compound	symmetry	system	functional	remark	result	observed
boron nitride	Fmm2, #42	uniaxial ε_[100] = +2.4%, ε$_{⊥}$ = 0	DFT-HSE06	-	computed lowest direct band-gap energy E$_{dir}$ 5.826 eV	BN (hexagonal (layered), P63/mmc): smallest direct gap = 6.42 eV (film, 300 K, photocurrent excitation spectroscopy)
BiSbTe3	P2/m	-	DFT (LDA)	doubtful: the gap is so narrow that the bands may be crossed or inverted	computed bandgap energy 0.07 eV	-
Zr2SiGe	Pmmm	-	DFT-PBE	-	E$_{form}$ -0.58 eV per atom	-
CoFeNi	P3m1, #156	-	PET-OMat-S (machine-learned potential)	-	arithmetic mean of the Voigt and Reuss shear moduli 56.38 GPa; Hill Young's modulus E$_{H}$ 152.1 GPa; C$_{11}$ 289.3 GPa; C$_{12}$ 138.8 GPa; C$_{13}$ 84.39 GPa; C$_{33}$ 316.0 GPa	CoFeNi (Fm-3m): shear modulus = 60 GPa (polycrystal), Young's modulus = 162 GPa (polycrystal)
Bi$_{2}$O$_{6}$Sr	P$\bar{3}$1m, #162	+1.5% axial strain in the [0001] direction	BLYP	-	lowest optical phonon frequency at Γ (imaginary shown as negative) 69.95 cm^-1	-
GeNiRe	F$\bar{4}$3m, #216	-	DFT-PBE	-	computed bandgap energy 0.00 eV	-
L12 Ni3Mn	Pm-3m	-	DFT (LDA)	-	near-Fermi-level density of states (DOS, window half-width ≈ 0.2 eV) 1.256 states/eV per atom; spin polarisation of the electronic states near the Fermi level 11.88 %; maximum local spin moment 2.948 μ_B	ordered moment = 3.2 μB (for Mn, ordered alloy)
ordered In$_{0.75}$Al$_{0.25}$P	R3m, #160	-2% (0001) biaxial strain	PBE+D4	-	computed lowest direct band-gap energy E$_{dir}$ 1.068 eV	In0.75Al0.25P (alloy, P63mc): band gap = 2.05 eV (nanostructure, 300 K, cathodoluminescence)
C$_{2}$Co$_{3}$Fe$_{3}$Mg$_{2}$	P4mm, #99	-0.5% axial strain in the [110] direction	DFT-PBEsol	-	near-Fermi-level density of states (DOS, window half-width ≈ 0.2 eV) 0.719 states/eV per atom; spin polarisation of the electronic states near the Fermi level -67.89 %; maximum local spin moment 1.413 μ_B; strain energy E$_{s}$ 0.220 meV atom⁻¹; applied uniaxial stress (σ > 0 for tension) -1.404 GPa	-
GeLiPb	P6$_{3}$/mmc, #194	-	DFT-PBEsol	-	a 5.010 Å; c-axis length 6.082 Å; ρ 7.205 g/cm3; average nearest-neighbor distance ⟨d$_{NN}$⟩ 2.942 Å	-
TaVO5	P21/m	+3% biaxial strain in the (010) plane	DFT-r2SCAN	-	harmonic mean of the directional hole effective masses 2.689 m_e; strain energy E$_{s}$ 16.43 meV atom⁻¹; half-trace of the in-plane stress tensor (compression negative) 6.449 GPa	-
Ge$_{2}$N$_{2}$O	Cmc2$_{1}$, #36	-1.5% axial strain in the [001] direction	DFT-r2SCAN	-	harmonic mean of the directional hole effective masses 1.641 m_e; strain energy E$_{s}$ 2.504 meV atom⁻¹; applied uniaxial stress (σ > 0 for tension) -3.580 GPa	-
Mn$_{5}$Ni$_{4}$Pt	P4/mmm, #123	-	DFT-PBEsol	-	net spin moment 2.15 μB per atom	-
AsGa$_{4}$P$_{2}$Sb	Cm, #8	-	PET-OMat-S (machine-learned potential)	-	arithmetic mean of the Voigt and Reuss shear moduli 39.07 GPa; Hill Young's modulus E$_{H}$ 96.40 GPa; isotropic Poisson ratio (VRH) 0.234; Vickers hardness predicted by an empirical model 5.899 GPa; longitudinal wave speed c$_{L}$ in a polycrystal 4.886 km/s; transverse elastic wave velocity in the polycrystal 2.880 km/s	-
O$_{6}$Pb$_{2}$SnZr	P4/mmm, #123	pressurized to 15 GPa	DFT-PBE	-	average volume per atom 13.2 Å^3/atom	-
IrNiW$_{2}$	Pmmm, #47	-	DFT-PBEsol	-	near-Fermi-level density of states (DOS, window half-width ≈ 0.2 eV) 0.702 states/eV per atom; mean Fermi velocity ⟨v$_{F}$⟩ 3.956 10⁵ m/s	-